r2SCAN+rVV10 predicts that actinium oxyiodide (AcOI) (Imm2) has a volume of 28.4 Å³/atom.
HSE06 gives Ti₂ZnLa₂CaO₉ (P2₁/c) a volume of 11.9 Å³/atom.
r2SCAN+rVV10 gives Nb₇O₁₂F₉ (R3) a volume of 15.2 Å³/atom.
r2SCAN+rVV10 predicts that InNaSeS (P3m1) has a volume of 22.3 Å³/atom.
r2SCAN+rVV10 predicts that RuFeTe₂Se₂ (Pm) has a volume of 19.6 Å³/atom.
r2SCANh predicts that BeP (Pbca) has a volume of 13.3 Å³/atom.
r²SCAN predicts that strontium aluminate (SrAl₂O₄) (P2₁) has a volume of 13.7 Å³/atom. Experimentally, it has a volume of 13.71 Å³/atom (diffraction).
r²SCAN predicts that InErO₃ (R3c) has a volume of 13.3 Å³/atom.
r2SCAN+rVV10 gives Mo₃Sc₂ZnN₆ (P3m1) a volume of 10.4 Å³/atom.
r2SCAN+rVV10 gives In3GeTe4 (R-3m) a volume of 28.8 Å³/atom.
r²SCAN predicts that inverse spinel magnesium aluminum oxide (P4₁22) has a volume of 9.3 Å³/atom. Measurements on MgAl2O4 (Fd-3m) find a volume of 9.42 Å³/atom (diffraction).
PBEsol gives TiNbC2 (P4/mmm) a volume of 10.5 Å³/atom.
r²SCAN gives Zr₂HfN₄ (I4̄2d) a volume of 11.0 Å³/atom.
rev-vdW-DF2 predicts that palladium diphosphide (PdP₂) (Cmce) has a volume of 16.5 Å³/atom.
r2SCAN+rVV10 gives RuLa₃N₅ (Pnma) a volume of 16.0 Å³/atom.
r²SCAN predicts that Ga₅PtCo₄ (R3̄m) has a volume of 13.2 Å³/atom.